Computed values

compound, symmetry, system, experiment, method, remark, result
Rb2InScSe4, I-42m, -, -, PBEsol, -, ρ 4.574 g/cm³; mean nearest-neighbour distance 2.800 Å; lattice parameter along the a axis 8.294 Å; unit-cell edge length c 6.826 Å; avg. NN distance at the Sc site (4 neighbors) 2.592 Å
PtS2 (platinum disulfide), P-3m1, "+1.6% biaxial strain parallel to (0001), zero out-of-plane strain", -, PET-MAD-S 1.6+D3(BJ) (machine-learned potential), doubtful: it relaxed to a cell whose proportions differ from the given one's by over 8%, total energy per atom referenced to zero strain 6.697 meV per atom; mean biaxial stress (tension positive) 3.535 GPa
Ga2AlSbAs2, Cm, "biaxial ε∥ = +2%, (001) plane", -, r2SCAN, -, harmonic average of the effective mass of holes over crystal directions 0.144 mₑ; total energy per atom referenced to zero strain 7.420 meV per atom; mean biaxial stress (tension positive) 2.400 GPa
wurtzite AlAs, P63mc, -, AlAs (F-43m): volume 22.67 Å³/atom (diffraction), optB86b-vdW, -, atomic volume 23.3 A^3/atom
W4Se7Te, Cm, -1.2% biaxial strain in the (100) plane, -, PBE+D3(BJ), -, lattice parameter along the a axis 26.65 Å; lattice constant b 3.268 Å; unit-cell edge length c 5.654 Å; ρ 9.769 g/cm³; mean nearest-neighbour distance 2.545 Å; shortest center-to-vertex distance in the Te coordination polyhedron 2.705 Å
seifertite (silica), Pbcn, -, "SiO2 (amorphous): electron mass 0.5 m_e (film, tunnelling effective mass, thermally grown thin oxide, Fowler-Nordheim tunnelling)", PBEsol, -, conduction-band effective mass 0.41 mₑ
WC (tungsten carbide), P63mc, -, WC (P-6m2): formation enthalpy -37.7 kJ/mol (298 K), r2SCAN, -, ΔEf 0.45 eV atom⁻¹
YLuSi2O7, C2, [001] axis strained uniaxially by +2%, -, PBEsol, -, lattice parameter along the a axis 6.748 Å; lattice constant b 8.780 Å; unit-cell edge length c 4.821 Å; ρ 5.136 g/cm³; mean nearest-neighbour distance 1.742 Å; shortest center-to-vertex distance in the Si coordination polyhedron 1.637 Å
MoSSe, P-6m2, at 1 GPa, "MoSSe (P3m1): band gap 1.96 eV (film, 1 layer, 13 K, scanning tunnelling spectroscopy)", optB88-vdW, -, calculated VBM–CBM gap 0.65 eV
ScSbTe3, P3m1, -, -, r2SCAN+D3(BJ), doubtful, conduction-band effective mass 1.77 mₑ
SmTe (samarium monotelluride), P63/mmc, atoms initially in the NiAs-type arrangement, -, r2SCAN, -, total magnetic moment per atom 3.00 μ_B/atom
Ba2FeTaO6 (barium iron tantalate), P4/mmm, -, -, HSE06, -, maximum spin magnetic moment on a single atom 4.236 μB